Crystal	Symmetry	System	Method	Calculated electronic band gap [eV]	experimental value
cubic CsO4Cl	-	+3.6% equibiaxial strain in (111), other strain components zero	rSCAN	5.93	-
YLuScAlO6	R3	-	r2SCAN	4.91	-
cubic BaTiO3	Pm-3m	+2% biaxial strain in the (111) plane	PBE	1.58	unstrained BaTiO3 (Pm-3m): band gap 3.41 eV (thermal gap from high-temperature equilibrium conductivity (above 600 C), conductivity minimum vs PO2)
cubic PbGe	F-43m, cubic	at the lattice parameters of SnGe	rSCAN	0.00	-
trigonal titanium(IV) oxide	P3221, trigonal	+1.2% isotropic strain within the (11-20) plane	r2SCAN	3.81	unstrained TiO2 (phase not stated): band gap 3.0 eV (298 K)
LaLuO3	P-3m1	at 1.5 GPa	PBE	3.28	LaLuO3 (Pnma): optical gap 5.6 eV (at an unstated temperature, on a single crystal)
tetragonal HfZr2TiSe8	P-42m, tetragonal	-	PBE	0.24	-
PbSiC2	P3m1	-	PBE	0.42	-
KScHf2O6	Amm2	at 15 GPa	PBE	3.58	-
Sn2Si4C5Ge	Pm	+0.5% uniaxial strain along [100]	PBE	0.00	-
Mn2HgSn	Pmmm	+4.5% biaxial strain in the (100) plane	LDA	0.00	-
Ba2ZrSnO6	Fm-3m	at 6 GPa	LDA	4.38	BaZr0.5Sn0.5O3 (alloy, Pm-3m) at ambient pressure: band gap 4.2 eV (UV-vis diffuse reflectance at room temperature)
monoclinic Ge3Si5	Pm, monoclinic	-0.8% [100] uniaxial strain	PBE	0.23	-
Janus SnSSe	P3m1, trigonal	-1% isotropic strain within the (0001) plane	LDA (VWN)	0.60	SnSSe (alloy, P-3m1): band gap 1.59 eV (nanostructure, diffuse reflectance)
cubic PbTiO3	Pm-3m	-	LDA	1.59	-
Mg4TeO7	F-43m	-2.4% biaxial strain in the (001) plane	HSE06@PBE	2.48	-
InGaSe2	-	sheet	PBE	1.74	-
wurtzite beryllium selenide	-	-	WC	3.10	BeSe (F-43m): band gap 4.2 eV
trigonal NbW2MoSe8	P3m1, trigonal	-1.2% isotropic strain within the (0001) plane	PBE+D3(BJ)	0.00	-
rhombohedral boron subphosphide	R-3m, rhombohedral	-	r2SCAN	2.68	band gap 3.35 eV
VSe2	-	sheet	HSE06	1.01	-
wurtzite aluminium antimonide	-	-	r2SCAN+D3(BJ)	1.43	AlSb (F-43m): band gap 1.6 eV (300 K)
TaW2Mo	P2/m	-	PBE	0.00	-
hexagonal gallium monotelluride	P63mc, hexagonal	-	r2SCAN+rVV10	0.57	GaTe (layered, C2/m): band gap 1.66 eV (300 K)